ordered Hg0.5Cd0.5O (R-3m, rhombohedral) by r2SCANh => calculated direct gap Eg^dir 1.74 eV, D_calc 8.78 g/cm³
TlPaS3 (Pm-3m, cubic) by HSE06 => calculated direct gap Eg^dir 2.19 eV
SrLuF5 (C2/c, monoclinic) by PBE => calculated direct gap Eg^dir 6.83 eV
CeOF2 (Pna21, orthorhombic) by r²SCAN => calculated direct gap Eg^dir 2.03 eV
CaAl2SiO6 (C2, monoclinic) by HSE06 => calculated direct gap Eg^dir 6.57 eV
PdZrF6 (R-3) by r²SCAN => calculated direct gap Eg^dir 2.59 eV
V2OCl2 (Fddd) by r2SCAN+U => calculated direct gap Eg^dir 1.68 eV
Li5BiS4 (R-3m, rhombohedral) by r²SCAN => calculated direct gap Eg^dir 1.94 eV
Cs2SnI4Br2 (Imm2, orthorhombic) by HSE06 => calculated direct gap Eg^dir 1.06 eV [observed: Cs2SnI4Br2 (alloy, Fm-3m): band gap = 1.4 eV (film, from diffuse reflectance spectra)]
Rb2HgZnF6 (Fm-3m, cubic) by PBE0 => calculated direct gap Eg^dir 4.51 eV, D_calc 5.60 g/cm³, energy above the convex hull of competing phases -3 meV/atom
K2Pt (P63/mmc, hexagonal) by HSE06 => calculated direct gap Eg^dir 2.01 eV
K2TeBr6 (P4/mnc) by HSE06 => calculated direct gap Eg^dir 2.97 eV
CsLa2Br4Cl (I4/mcm, tetragonal) by HSE06+D3 => calculated direct gap Eg^dir 0.82 eV, D_calc 5.16 g/cm³, energy above the convex hull of competing phases 48 meV/atom
Er3Au3Sb4 (I-43d) by HSE06 (remark: 4f levels left out) => calculated direct gap Eg^dir 1.15 eV
lithium hexafluorostannate (Li2SnF6) (P-31m, trigonal) by HSE06 => calculated direct gap Eg^dir 7.90 eV
KCu2Cl3 (Cmcm, orthorhombic) by HSE06 => calculated direct gap Eg^dir 3.71 eV
LiZr2N3 (R3m, rhombohedral) by r²SCAN => calculated direct gap Eg^dir 2.89 eV
BaAg4Te3 (P4/mmm) by HSEsol => calculated direct gap Eg^dir 0.98 eV, D_calc 7.40 g/cm³, energy above the convex hull of competing phases 38 meV/atom
CsRbCd2I6 (P63/mmc) by HSE06 => calculated direct gap Eg^dir 1.94 eV
cubic sodium thiophosphate by HSE06 => calculated direct gap Eg^dir 3.46 eV, D_calc 2.21 g/cm³, energy above the convex hull of competing phases 6 meV/atom [observed: density = 2.2 g/cm³ (cubic, approximate value); Na3PS4 (P-421c): band gap = 4.05 eV (powder, UV-vis diffuse reflectance)]
lead selenide (PbSe) (P63/mmc, hexagonal) by HSE06 => calculated direct gap Eg^dir 0.39 eV [observed: PbSe (rocksalt, Fm-3m): smallest direct gap = 0.29 eV (300 K, direct)]
jalpaite Ag3CuS2 by r²SCAN => calculated direct gap Eg^dir 0.47 eV [observed: optical gap = 1.05 eV (jalpaite, I41/amd, optical reflectance)]
VTcF6 (R-3) by PBE+U => calculated direct gap Eg^dir 0.91 eV
Sr2MnSbO6 (I4/m, tetragonal) by r²SCAN => calculated direct gap Eg^dir 1.05 eV
AgTiO2F (Pnma, orthorhombic) by HSE06 => calculated direct gap Eg^dir 2.62 eV
lithium phosphate (Li3PO4) (I-42m, tetragonal) by HSE06 => calculated direct gap Eg^dir 8.59 eV [observed: Li3PO4 (Pnma): optical gap = 8.16 eV (single crystal, 293 K, optical absorption edge at K = 100 cm-1)]
Ca2SiS4 (Ama2) by HSE06 => calculated direct gap Eg^dir 4.28 eV
Ra2LaBiO6 (R-3) by r2SCANh => calculated direct gap Eg^dir 3.72 eV, D_calc 8.52 g/cm³, energy above the convex hull of competing phases -101 meV/atom
ordered ZnTe0.8S0.2 (R3m, rhombohedral) by HSE06 => calculated direct gap Eg^dir 1.46 eV
CsCu3O2 (P-3m1, trigonal) by r²SCAN => calculated direct gap Eg^dir 1.81 eV
vanadium oxyhydroxide (VO(OH)) (Pc, monoclinic) by r2SCAN+U => calculated direct gap Eg^dir 1.09 eV
zinc chloride (ZnCl2) (Fd-3m, cubic) by HSE06 => calculated direct gap Eg^dir 5.76 eV